Calculated properties

When Ba2CrO4 (Pna21) is measured, the volume is 16.76 Å³/atom (diffraction).
Task: estimate the SevenNet-l3i5 (machine-learned potential) result for Ba2CrO4 [I4/mmm, #139].
Answer: average volume per atom 15.7 Å³ per atom

Experimentally, Cu2CdSiS4 (Pmn21) has a volume of 19.24 Å³/atom (diffraction).
Q: What does HSE12s give for Cu2CdSiS4 [Pc, #7]?
A: The average volume per atom is 19.7 Å³ per atom.

Task: estimate the PET-MAD-S 1.6 (machine-learned potential) result for Ti2MoC2Si [P3m1].
Answer: average volume per atom 12.0 Å³ per atom

Q: What does PBEsol give for Mn3Ge [I4/mmm, #139] (remark: not the ground state)?
A: The average volume per atom is 11.5 Å³ per atom.

When unstrained MnO (Fm-3m) is measured, the volume is 10.96 Å³/atom (diffraction).
Task: estimate the LDA+U result for MnO [Cmc21, #36] (-3% biaxial strain in the (001) plane).
Answer: average volume per atom 12.4 Å³ per atom

Task: estimate the r2SCAN result for AlBP2 [P-4m2, #115] (at 12 GPa).
Answer: average volume per atom 14.5 Å³ per atom

Measurements on unstrained GaSe (P63mc) find a volume of 24.41 Å³/atom (diffraction).
Q: What does CHGNet 0.3.0+D3(BJ) (machine-learned potential) give for 4H-GaSe (+1% uniaxial strain along [11-20])?
A: The average volume per atom is 23.9 Å³ per atom.

Task: estimate the MACE-MPA-0 (machine-learned potential) result for Sc2HfInC [P4/mmm, #123] (+1% uniaxial strain along [110]).
Answer: average volume per atom 18.7 Å³ per atom

Task: estimate the PBEsol result for ordered Sn0.75Ge0.25O [R3, #146].
Answer: average volume per atom 16.8 Å³ per atom

Task: estimate the rVV10 result for Ti2Li [I4/mmm, #139].
Answer: average volume per atom 18.2 Å³ per atom

Q: What does MACE-MPA-0 (machine-learned potential) give for VMoN2 [P-3m1, #164]?
A: The average volume per atom is 9.5 Å³ per atom.

Task: estimate the HSE06 result for Bi2Sb4O8Se [P-1].
Answer: average volume per atom 22.0 Å³ per atom

Q: What does N12 give for B2NP [P3m1, #156] (+1% biaxial strain in the (10-10) plane)?
A: The average volume per atom is 8.6 Å³ per atom.

Q: What does BEEF-vdW give for RuIr [Pmma, #51]?
A: The average volume per atom is 14.3 Å³ per atom.

Task: estimate the PBEsol result for CuPSe [Pnma, #62].
Answer: average volume per atom 18.9 Å³ per atom

Q: What does BEEF-vdW give for AlBAsSb [Pmm2, #25] (+1.5% uniaxial strain along [001])?
A: The average volume per atom is 21.6 Å³ per atom.

Q: What does MACE-MPA-0 (machine-learned potential) give for ordered Zn0.5Cd0.5S0.25Se0.25Te0.5 [Fmm2, #42]?
A: The average volume per atom is 28.8 Å³ per atom.

Q: What does PBEsol+U give for KLaSn2O6 [Imm2, #44]?
A: The average volume per atom is 13.3 Å³ per atom.

Task: estimate the PET-OMAD-S (machine-learned potential) result for ordered Mg0.5Hg0.5S0.25Se0.75 [P3m1, #156] (-1% biaxial strain in the (10-10) plane).
Answer: average volume per atom 26.3 Å³ per atom

Q: What does PET-OMat-S (machine-learned potential) give for CuAl5 [P-3m1, #164]?
A: The average volume per atom is 15.5 Å³ per atom.

In experiments on unstrained TiAu (Pm-3m), the volume is 17.23 Å³/atom (diffraction).
Q: What does rev-vdW-DF2 give for B11 TiAu [P4/nmm] (+2.4% uniaxial strain along [001])?
A: The average volume per atom is 16.9 Å³ per atom.

Task: estimate the WC result for MgHgSi2Sb4 [I-4].
Answer: average volume per atom 30.3 Å³ per atom

Q: What does r2SCAN give for ordered GaSe0.75S1.25 [P1, #1] (-1.2% biaxial strain in the (001) plane)?
A: The average volume per atom is 23.9 Å³ per atom.

Experiment gives unstrained ScN (Fm-3m) a volume of 11.46 Å³/atom (diffraction).
Q: What does PET-OMat-S (machine-learned potential) give for rock-salt ScN [Fm-3m] (-3% biaxial strain in the (110) plane)?
A: The average volume per atom is 11.0 Å³ per atom.

Q: What does MS2 give for AgYZn4 [P6/mmm]?
A: The average volume per atom is 17.2 Å³ per atom.

Task: estimate the r2SCAN result for Sn2Ge5C [Cmm2, #35] (-0.8% biaxial strain in the (100) plane).
Answer: average volume per atom 22.2 Å³ per atom

Task: estimate the MACE-MPA-0 (machine-learned potential) result for ilmenite-type CuVO3 [R-3, #148].
Answer: average volume per atom 10.5 Å³ per atom

Task: estimate the HISS result for Cu2HgSnS2Te2 [Fmm2, #42].
Answer: average volume per atom 25.5 Å³ per atom

Task: estimate the r2SCAN result for SrPdGa [P-6m2, #187].
Answer: average volume per atom 24.6 Å³ per atom

Q: What does PBEsol give for MgLuAu2Zn2 [P-3m1]?
A: The average volume per atom is 17.9 Å³ per atom.

Q: What does r2SCAN give for Rh2Ni2Mg3In [Fmmm] (+1.5% biaxial strain in the (100) plane)?
A: The average volume per atom is 14.8 Å³ per atom.

Q: What does MACE-MPA-0 (machine-learned potential) give for CoNi5 [P4/mmm] (-1.6% uniaxial strain along [110])?
A: The average volume per atom is 10.9 Å³ per atom.